Calculated properties

tetragonal Ta$_{5}$Mn$_{4}$Rh (space group #123); vdW-DF-cx; calculated VBM–CBM gap: 0.0 eV
monoclinic Ba$_{2}$Ti$_{3}$Se$_{8}$ (space group #12); r2SCAN; calculated VBM–CBM gap: 0.6 eV
tetragonal BaMnRhAs$_{2}$ (space group #119); PBEsol+DMFT; calculated VBM–CBM gap: 0.0 eV
monoclinic IrNi$_{5}$ (space group #12); HSE06; calculated VBM–CBM gap: 0.0 eV
monoclinic HfZr$_{2}$TiN$_{4}$ (space group #12); HSE06; calculated VBM–CBM gap: 0.0 eV
tetragonal Hf$_{2}$Pt$_{2}$InSb (space group #122); HSE06; calculated VBM–CBM gap: 1.2 eV
orthorhombic PdAu$_{3}$In (space group #63), (010)-oriented surface, 10.7 Å film; HSE06; calculated VBM–CBM gap: 0.0 eV
Y4PdNi (space group C2/c), (001) surface, 5.1 Å film; PBEsol; calculated VBM–CBM gap: 0.0 eV
Sc2Sb (space group P4/nmm), (101) surface, 7.3 Å film; SOGGA; calculated VBM–CBM gap: 0.0 eV
rhombohedral LaNiCuGa (space group #160), (11-20)-oriented surface, 8.4 Å film; HSE12s; calculated VBM–CBM gap: 0.0 eV
MgZn2O3, (10-10) film, about 10 Å thick ({211} on the underlying cubic axes), with Sn for the outermost Zn; LDA; calculated VBM–CBM gap: 1.2 eV
orthorhombic Co$_{3}$PdZr$_{2}$Si$_{4}$ (space group #21); r2SCAN; calculated VBM–CBM gap: 0.0 eV
rhombohedral Au$_{6}$In (space group #148); PBEsol+SOC; calculated VBM–CBM gap: 0.0 eV
trigonal Ca$_{2}$MgO$_{3}$ (space group #164), (11-20)-oriented surface, 8.1 Å film; r2SCAN; calculated VBM–CBM gap: 2.7 eV
MgYZn (space group P-62m), (10-10) surface, 12.9 Å film; r2SCAN; calculated VBM–CBM gap: 0.0 eV
monoclinic K$_{3}$Sb$_{2}$ (space group #15), (110)-oriented surface, 6.4 Å film; HSE06; calculated VBM–CBM gap: 0.5 eV
Pb4SnSe2Te3 (space group Imm2); HSE06; calculated VBM–CBM gap: 0.7 eV
Hf5S8Se2 (space group C2/m); LDA; calculated VBM–CBM gap: 0.8 eV [lab value: HfS1.6Se0.4 (alloy, P-3m1): band gap = 1.73 eV (300 K, optical absorption edge)]
Tc2P3 (space group C2/m), (100) surface, 5.1 Å film; PBEsol; calculated VBM–CBM gap: 0.0 eV
monoclinic CuCd$_{2}$GaS$_{4}$ (space group #8), (010)-oriented surface, 7.8 Å film; HSE03; calculated VBM–CBM gap: 2.0 eV
trigonal MgLaNi$_{2}$P$_{2}$ (space group #164), (11-20)-oriented surface, 7.9 Å film; r2SCAN; calculated VBM–CBM gap: 0.0 eV
triclinic PtTeSe$_{4}$ (space group #2); B1WC (remark: doubtful); calculated VBM–CBM gap: 0.7 eV
hexagonal Y$_{3}$Rh$_{2}$NiIn$_{3}$ (space group #189); LDA; calculated VBM–CBM gap: 0.0 eV
tetragonal TaCo$_{4}$Al$_{3}$ (space group #139), (100)-oriented surface, 8.2 Å film; HSE12; calculated VBM–CBM gap: 0.0 eV